Simulation summary

MACE-MPA-0 (machine-learned potential) run on zinc-blende cadmium telluride finished: volume = 36.8 A^3/atom; vs measured: volume 34.01 Å³/atom (diffraction)
PET-MAD-S 1.6 (machine-learned potential) run on Sb2TaNbS8, sheet finished: formation energy = -0.72 eV/atom
DFT (PBE) run on tetragonal titanium zirconium carbide (TiZrC2) in P4/mmm finished: volume = 11.7 A^3/atom
DFT (PBEsol) run on rhombohedral TiVCN in R3m finished: volume = 9.1 A^3/atom